When CuIn2PS2 (I-4m2) (at 1.5 GPa) is calculated with PBEsol, the cell parameter a is 3.992 angstrom, the unit-cell edge length c is 16.46 angstrom, the density is 4.917 g/cc, the average nearest-neighbour interatomic distance is 2.391 angstrom, the shortest bond length from In to its first coordination sphere is 2.490 angstrom and the d_max from In to its first coordination shell is 2.499 angstrom.
We ran PBE+D3(BJ) on GeSSe (P3m1, #156) (+0.5% uniaxial strain parallel to [1-100]) and found that its cell volume per atom is 20.9 Å³/atom.
We ran PBE+U on Gd3In4Si (I4/mcm) and found that its largest atomic spin magnetic moment is 6.960 μB.
We ran PBEsol on palladium (Fm-3m, #225) (-1% isotropic strain within the (110) plane) and found that its density is 12.26 g/cc, its average nearest-neighbour interatomic distance is 2.711 angstrom, its shortest bond length from Pd to its first coordination sphere is 2.711 angstrom, its d_max from Pd to its first coordination shell is 2.772 angstrom and its strain perpendicular to the (110) plane is 1.223 %. When unstrained Pd (Fm-3m) is measured, the density is 12.02 g/cm³ (wrought metal).
When Pb5Ge3O8 (Cm, #8) (under 1 GPa pressure) is calculated with HSE06@PBE, the theoretical direct gap Eg,dir is 1.961 eV.
When ordered In0.5Ga0.5Te0.5Se0.5 (P2/m, #10) (+0.8% uniaxial strain parallel to [001]) is calculated with r²SCAN, the cell parameter a is 7.165 angstrom, the b-axis lattice constant is 4.166 angstrom, the unit-cell edge length c is 10.42 angstrom, the density is 6.264 g/cc, the average nearest-neighbour interatomic distance is 2.883 angstrom and the shortest bond length from Se to its first coordination sphere is 2.837 angstrom.
We ran PBE on the Ni-Ag-Al compound Ni2Ag3Al3 (P4mm, #99) (cell parameters taken from Ni2Cu3Al3) and found that its average DOS within approximately ±0.2 eV of the Fermi level is 0.301 states/eV per atom.
When ordered W0.375Mo0.625N (P-3m1, #164) (-3% uniaxial strain parallel to [1-100]) is calculated with PET-OMat-S (machine-learned potential), the total energy per atom referenced to zero strain is 14.54 meV atom⁻¹ and the axial stress under uniaxial loading (tensile positive) is -15.34 GPa.
When thallium monochloride (Pm-3m, #221) is calculated with HSE06@PBE, the theoretical band-gap energy is 2.58 eV. When it is measured, the band gap is 3.2 eV (single crystal, luminescence excitation spectra).
We ran LDA on Ag3Ca3P2As (P-6, #174) (remark: doubtful: it includes the strain energy of another functional's geometry) and found that its formation enthalpy is -0.85 eV/atom.
We ran PBEsol on Hf4C3N (Pm-3m, #221) and found that its cell volume per atom is 12.0 Å³/atom.
When Na2NiO6 (sodium nickel oxide) (R-3, #148) is calculated with PBE, the cell volume per atom is 11.0 Å³/atom.
When WS2 (P63/mmc) (+1.2% biaxial strain in the (0001) plane) is calculated with GFN1-xTB (tight binding), the softest optical mode frequency at q = 0 (negative if unstable) is 22.55 1/cm.
When ordered Mg0.4Cd0.6O (R3m, #160) is calculated with SevenNet-0 (machine-learned potential), the cell volume per atom is 15.1 Å³/atom.
We ran PET-OMat-S (machine-learned potential) on ordered Sc0.6In0.2Al0.2N (R3m, #160) (+1% uniaxial strain parallel to [1-100]) and found that its total energy per atom referenced to zero strain is 1.021 meV atom⁻¹ and its axial stress under uniaxial loading (tensile positive) is 2.901 GPa.
When the Dy-Pt-Bi compound DyPtBi (F-43m, #216) (-1% isotropic strain within the (001) plane) is calculated with r²SCAN (remark: doubtful: the cells may be in different spin or electronic states, so their differences needn't come from the stated change), the average DOS within approximately ±0.2 eV of the Fermi level is 1.741 states/eV per atom, the ⟨vF⟩ is 0.882 10⁵ m/s, the DOS spin polarization near EF is -88.31 % and the largest atomic spin magnetic moment is 4.771 μB.